Calculated properties

Crystal  Space group  Case  Theory  Remark  Result  experiment
Cd1 Hg3 Te4  No. 121  external pressure of 3 GPa  DFT-LDA  without LO-TO splitting  highest optical phonon frequency at Γ 176 cm⁻¹  -
HgZn4S4Te  R3m  -  r²SCAN  -  crystal density 5.297 g/cm3; ⟨dNN⟩ 2.383 Å; lattice parameter a 3.979 Å; unit-cell parameter c 49.24 Å; average distance from the Hg site to its 4 nearest neighbors 2.533 Å  -
Ag1 Lu1 Sn1  No. 186  -  r2SCAN+SOC  -  enthalpy of formation -0.56 eV per atom  -
CuAlTe2 (copper aluminum ditelluride)  No. 160  -  r²SCAN  -  cell volume per atom 27.5 A^3/atom  -
Nb1 Ru1 Ta1  No. 42  -  r²SCAN  -  density of states N(E) averaged over approximately EF ± 0.4 eV 0.824 states/eV per atom; highest Γ-point phonon frequency of the simulation cell 247.0 cm⁻¹; Ta2Ru–Nb2Ru mixing energy (I4/mmm endmembers as reference) -1.607 meV atom⁻¹  -
Cl6 Cs2 In1 Li1  No. 164  -  PET-OMat-S (machine-learned potential)  -  cell volume per atom 31.0 A^3/atom  Cl6 Cs2 In1 Li1 (R-3m): volume 28.02 Å³/atom (diffraction)
In1 Sn1 Zn1  No. 129  -  HSE  doubtful: it relaxed to a cell whose proportions differ from the given one's by over 8%; without LO-TO splitting  highest optical phonon frequency at Γ 143 cm⁻¹  -
Ga3 Rh2 Ru1 Sc3  No. 189  -  GGA-PBEsol  -  bulk resistivity at room temperature 66.5 μΩ·cm  -
MgSO4  I41/amd  -  DFT-LDA  -  cell volume per atom 9.8 A^3/atom  MgSO4 (Pnma): volume 11.39 Å³/atom (300 K, diffraction)
Pt2 V1  No. 63  -  MACE-MPA-0 (machine-learned potential)  -  frequency of the lowest Γ-point optical mode (negative values denote imaginary frequencies) 72.34 cm⁻¹  -
C2 Nb1 V1  No. 141  at the lattice parameters of TaNbC2  GGA-PBEsol  -  calculated band-gap energy 0.00 eV  -
Mo1 Nb1 Rh1 Ta1  No. 216  -  HSE  -  density of states N(E) averaged over approximately EF ± 0.2 eV 0.793 states/eV per atom; mean magnitude of the group velocity on the Fermi surface 4.021 10⁵ m/s  -
AgAlS2 (silver aluminum sulfide)  No. 166  uniaxially strained by -2.4% along [1-100]  r²SCAN  -  strain energy 3.546 meV atom⁻¹; stress along the uniaxial loading direction (positive for tension) -2.307 GPa  -
As1 In1 N1 Sb1  No. 160  -  MACE-MPA-0 (machine-learned potential)  -  cell volume per atom 23.6 A^3/atom  -
TaW2Nb  F-43m  on the lattice of TaW2Mo  vdW-DF  -  density of states N(E) averaged over approximately EF ± 0.2 eV 0.688 states/eV per atom  -
Ge1 Pb2 Sn2  No. 166  -  r²SCAN  without LO-TO splitting  highest optical phonon frequency at Γ 195 cm⁻¹  -
WNb2Mo3  Cmmm  -  DFT-LDA  -  density of states N(E) averaged over approximately EF ± 0.2 eV 0.535 states/eV per atom  -
Ge1 Se6 Si1 Zn2  No. 146  uniaxially strained by +0.75% along [0001]  rVV10  -  cell volume per atom 23.2 A^3/atom  -
As1 Ga1 N2 Sb2  No. 156  -  DFT-LDA  -  cell volume per atom 18.6 A^3/atom  -
Ga1 H1 Rb1  No. 166  -  MACE-MPA-0 (machine-learned potential)  doubtful: it relaxed to a cell whose proportions differ from the given one's by over 8%  single-crystal elastic constant C44 12.36 GPa; Hill-averaged Poisson ratio 0.253; longitudinal wave velocity of the polycrystalline aggregate 2.760 km/s; isotropic aggregate VS 1.588 km/s; Debye temperature (elastic) 180.0 K  -
Al3 As4 Ga1  No. 156  -  PET-MAD-S 1.6 (machine-learned potential)  -  cell volume per atom 22.9 A^3/atom  -
Ag1 Ca1 Se4 Sr1 Y1  No. 10  ε_biax = +1.6% in the (001) plane  r²SCAN  -  average high-frequency dielectric constant 6.053; static refractive index n(0) averaged over directions 2.460  -
C1 Ge3 Si4  No. 38  -  DFT-LDA  -  density of states N(E) averaged over approximately EF ± 0.2 eV 0.074 states/eV per atom  -
Al1 Au1 Ca1  No. 189  -  r2SCAN+SOC  -  enthalpy of formation -0.72 eV per atom  -